crystal, space group, system, method, remark, result, measured
lead titanium oxide PbTiO₃, "Amm2, #38", +0.75% biaxial strain in the (001) plane, SevenNet-l3i5 (machine-learned potential), without LO-TO splitting, top zone-centre optical mode 580 1/cm, "unstrained PbTiO3 (tetragonal perovskite, P4mm): highest zone-centre phonon = 626.8 cm⁻¹ (ceramic, 300 K, unpolarised Raman)"
wurtzite BP, P63mc, at 5 GPa, LDA, -, a 3.131 Å; c 5.199 Å; mass density 3.143 g/cm3; mean distance to the closest neighbouring atom 1.923 Å; min. P–1NN distance 1.923 Å; d_max from P to its first coordination shell 1.944 Å, "BP (cubic, F-43m) at ambient pressure: density = 2.9 g/cm³ (298 K)"
Cd₂Sn₂S₃Te, "P3m1, #156", -, optB88-vdW, -, cell volume per atom 30.9 Å³/atom, -
A15 Mo₃Ga, -, -, WC, -, electronic DOS in a window of about ±0.2 eV centered on the Fermi energy 0.449 states/eV per atom, -
CuYCl4, P2/m, -, HSEsol, -, calculated direct band gap 2.881 eV, -
KNbO3, Amm2, started as Pm, PBEsol0, -, calculated energy gap 4.17 eV, -
tungsten molybdenum telluride W₂MoTe₆, -, 2D form, PBE, -, ionisation energy 4.74 eV, -
H₄NiO₂BrCl, "Cm, #8", -, PBE+U, doubtful, directional harmonic mean hole mass ⟨1/mh*⟩⁻¹ 1.096 m_e, -
TaWS₂Se₂, "P3m1, #156", +0.5% biaxial strain in the (0001) plane, PBE+D3(BJ), -, calculated energy gap 0.00 eV, -
As₂Te₃, -, "2D form, +1.2% biaxial strain in its plane", r2SCAN, -, mean distance to the closest neighbouring atom 2.697 Å; height difference Δz between the highest and lowest atoms 6.041 Å; min. As–1NN distance 2.614 Å; d_max from As to its first coordination shell 2.990 Å, -
iridium platinum silicide IrPtSi₂, "Pmn2₁, #31", -, PBE, without LO-TO splitting, top zone-centre optical mode 435 1/cm, -
zinc tin nitride ZnSnN₂, "P3m1, #156", -, SevenNet-l3i5 (machine-learned potential), -, energy difference ΔE with respect to the Ima2 phase -247.5 meV/atom, -